DFT results

[DFT (LDA)] Li4MgN2 in R-3m: formation energy = -0.70 eV per atom
[DFT-PBEsol] AgAlS₂ in P3m1, No. 156, -2.4% biaxial strain in the (11-20) plane: volume = 17.4 Å³ per atom [expt.: unstrained AgAlS2 (P3m1): volume = 18.14 Å³/atom (diffraction)]